DFT results

In2O3: In2O3 with 4 F added and 1 O removed, in charge state −1, structure 45e4b4 by our DFT code (PBEsol) => E_rel (start = 0) -0.11 eV
Tl₂Cd₃Cl₈ (R3̄m, no. 166) by r²SCAN+rVV10 => net spin moment 0.0 μ_B/atom
CsPt2AuS4 (Cmmm), (001) surface by r²SCAN+rVV10 => surface energy 0.1 J/m²
TlI (Fm-3m) by HSE06 => computed band gap Eg 2.6 eV; vs expt.: TlI (Cmcm): band gap 2.8 eV
smithsonite (ZnCO3) (R-3c) by an optimally tuned hybrid with spin-orbit coupling => computed band gap Eg 7.3 eV
KI (Pm3̄m, no. 221) by DD-RSH-CAM with spin-orbit coupling => computed difference between the lowest direct and fundamental band gaps (E_dir − Eg) in DD-RSH-CAM 0.15 eV
CdZrMo₂S₆ (P6₃/mcm, no. 193) by r²SCAN => atomic volume 19 Å3/atom
CuAlS2 (Cm) by HSE06+D3 => atomic volume 18 Å3/atom; vs expt.: CuAlS2 (I-42d): volume 18.38 Å³/atom (diffraction)
Cs2SnBrF5 (I4mm), (101) surface by r²SCAN+rVV10 => surface energy 0.1 J/m²
YOs₃B₂(112̄0) slab (P6/mmm, no. 191) by GGA-PBE => surface energy 2.4 J/m²
+1%-strained GaInAs₂ by VASP (HSE06, coarse mesh) => coefficient of radiative recombination (B) 0.569 10⁻¹⁰ cm³/s, log₁₀ of the direct e-e-h Auger–Meitner coefficient Cn -28.51 cm⁶/s, lowest indirect valley (X or L) energy above the direct valley 0.632 eV
YSI (R3̄m, no. 166) by HSE06+D3 => atomic volume 30 Å3/atom
Mg3Zn2F10 (C2/m) by r²SCAN => net spin moment 0.0 μ_B/atom
BaY4In3Sn2 (P4/mmm), (001) surface by GGA-PBE => vacuum work function 1.9 eV
La2TeI2 (R-3m) by vdW-DF3-opt2 => density 5.79 g/cm^3, E_hull (compound itself excluded from the hull) 3 meV atom⁻¹, Fermi-level density of states 0.55 per eV per atom
PbFCl-type LaSF by r²SCAN => E_f -3.5 eV/atom